First-principles data

Compound & Space group & expt. & Theory & Cell volume per atom [Å^3/atom] \\
\hline
W & Im-3m & volume = 15.85 Å³/atom (298 K, diffraction) & EAM (force field) & 16 \\